DFT results

Crystal; Space group; Functional; Volume [Å³ per atom]; measured
AlCa4Si3; Imm2; DFT-PBEsol; 24.1; -
CuTi8Sn7F48; P4/mmm; DFT-r2SCAN; 18.8; -
Cs3SeS4; C2; r2SCAN+rVV10; 33.1; -
tetragonal lutetium pyrogermanate; -; DFT-HSE06; 12.7; volume = 12.43 Å³/atom (diffraction)
Cd3F4S; R-3m; r2SCAN+rVV10; 14.7; -
Hg4Mg3Te3; P-43n; r2SCAN+rVV10; 28.5; -
C2CeCo; Amm2; DFT-r2SCAN; 12.7; -
CaN6W3; P6_3/mcm; DFT-r2SCAN; 13.3; -